DFT results

r2SCAN+rVV10 predicts that beta-vanadium(V) oxide (space group No. 11) has a volume of 11.1 A^3/atom. When V2O5 (Pmmn) is measured, the volume is 12.91 Å³/atom (diffraction).
DFT (r2SCAN) gives orthorhombic YSc4Zr (space group No. 38) a volume of 25.8 A^3/atom.
DFT (r2SCAN) gives tetragonal Ni9Pt2Sb (space group No. 123) a volume of 12.1 A^3/atom.
DFT (r2SCAN) predicts that tetragonal Cu3Ag (space group No. 129) (non-spin-polarized) has a volume of 12.9 A^3/atom.
DFT (PBEsol) gives hexagonal BaPt (space group No. 194) a volume of 29.2 A^3/atom. Experimentally, BaPt (P63/mmc) has a volume of 30.01 Å³/atom (293 K, diffraction).
hybrid DFT (HSE06) predicts that monoclinic Rb3InS3 (space group No. 12) has a volume of 34.6 A^3/atom.
DFT (r2SCAN) gives Sc32AuSb31 (space group Im-3m) a volume of 23.5 A^3/atom.
DFT (r2SCAN) predicts that monoclinic Mg2Ge3O8 (space group No. 12) has a volume of 10.4 A^3/atom.
DFT (r2SCAN) predicts that Y7Pd40PtSn8 (space group I4/mmm) (no spin) has a volume of 17.8 A^3/atom.
DFT (r2SCAN) predicts that monoclinic AuSbTe (space group No. 15) has a volume of 28.4 A^3/atom.
DFT (r2SCAN) predicts that pyrochlore Y2V2O7 has a volume of 11.3 A^3/atom.
DFT (r2SCAN) predicts that triclinic Pd15ReSe32 (space group No. 2) has a volume of 20.8 A^3/atom.